Calculated properties

Sr2CuSeO6 (I4/m), fixed Sr2CuTeO6 cell by DFT-LDA (remark: doubtful: the run may have ended in a false, metastable or unconverged electronic or spin state) -> calculated electronic band gap 0.00 eV
alpha-V2O5, [001], [010] shear strain component = +4.5% by DFT-LDA -> electron effective mass m* 2.56 mₑ
MoW8 (I4/mmm) by OFR2 -> density of states within about 0.2 eV of the Fermi energy 0.459 states/eV per atom
FeNi3S4 (P-43m) by MACE-MPA-0 (machine-learned potential) (remark: without LO-TO splitting) -> highest phonon wavenumber at q = 0 (without LO–TO splitting) 381 cm^-1
NbWS4 (P2/m) by r²SCAN+D3(BJ) -> n at 193 nm 2.412, extinction coefficient at 193 nm 2.137
IrN2 (P21/c), -1% uniaxial strain along [010] by HSE12s -> calculated electronic band gap 1.01 eV
WAsS5 (C2/c) by r2SCAN meta-GGA -> ⟨d_NN⟩ (As site, 4-fold coordination) 2.221 Å
double perovskite Ca2LaNbO6, +1% strain applied along the [001] axis by HSE06 hybrid DFT -> calculated smallest direct gap 5.069 eV
zinc blende CdSe, +0.75% strain applied along the [111] axis by HSE06 hybrid DFT -> volume per atom 29.1 Å³ per atom [measured: unstrained CdSe (P63mc): volume = 28.05 Å³/atom (diffraction)]
SrHfSb2O8 (P-3m1) by DFT (PBEsol) -> volume per atom 16.7 Å³ per atom
CoPtCu6 (P-6m2) by PET-OMat-S (machine-learned potential) (remark: without LO-TO splitting) -> highest phonon wavenumber at q = 0 (without LO–TO splitting) 238 cm^-1
CsSbF4 (C2) by mBJ -> electron effective mass m* 1.57 mₑ
Fe4Co6MnPd5 (P-1) by r2SCAN meta-GGA -> density of states within about 0.4 eV of the Fermi energy 0.773 states/eV per atom, spin polarisation in the vicinity of the Fermi level -67.71 %, highest spin moment of any atom 3.741 Bohr magnetons
SeO2 (Pmc21), at 1 GPa by rev-vdW-DF2 (remark: doubtful: it relaxed to a cell whose proportions differ from the given one's by over 8%) -> volume per atom 13.7 Å³ per atom [measured: SeO2 (P42/mbc) at ambient pressure: volume = 14.75 Å³/atom (286 K, diffraction)]
ZrCo5 (P6/mmm) by HSEsol (remark: doubtful: the run may have ended in a false, metastable or unconverged electronic or spin state) -> lowest optical-branch frequency at the BZ center (negative for an imaginary mode) -560.9 cm^-1
TiMo2TaTe8 (P-6m2) by rev-vdW-DF2 -> volume per atom 26.1 Å³ per atom
LiGaSe2 (I-42d) by vdW-DF-C09 -> electron effective mass m* 0.23 mₑ
Co2PtNiSi2 (P-4m2) by PET-OMat-S (machine-learned potential) -> Hill shear modulus 71.15 GPa, Hill-averaged Young's modulus 189.3 GPa, C11 276.4 GPa, C12 165.1 GPa, C13 116.1 GPa, C33 330.8 GPa
LaCr2AlO6 (R3) by HSE06 hybrid DFT (remark: not the ground state) -> Hill shear modulus 100.6 GPa, Hill-averaged Young's modulus 258.2 GPa, C11 351.7 GPa, C12 144.0 GPa, C13 123.0 GPa, C33 312.1 GPa
MgSc2Ge2 (P4/mbm) by PET-MAD-S 1.6 (machine-learned potential) -> lowest optical-branch frequency at the BZ center (negative for an imaginary mode) 128.8 cm^-1
ScTa4Fe5 (P4/mmm) by MACE-MPA-0 (machine-learned potential) -> volume per atom 14.5 Å³ per atom
C10H6O6 (C2/c), under 6 GPa by optB88-vdW -> calculated electronic band gap 1.96 eV
PbSb3 (R-3m) by r2SCAN meta-GGA -> volume per atom 32.6 Å³ per atom
Al8N2AsP3Sb2 (C2) by GW (G₀W₀@HSE06) -> calculated electronic band gap 1.73 eV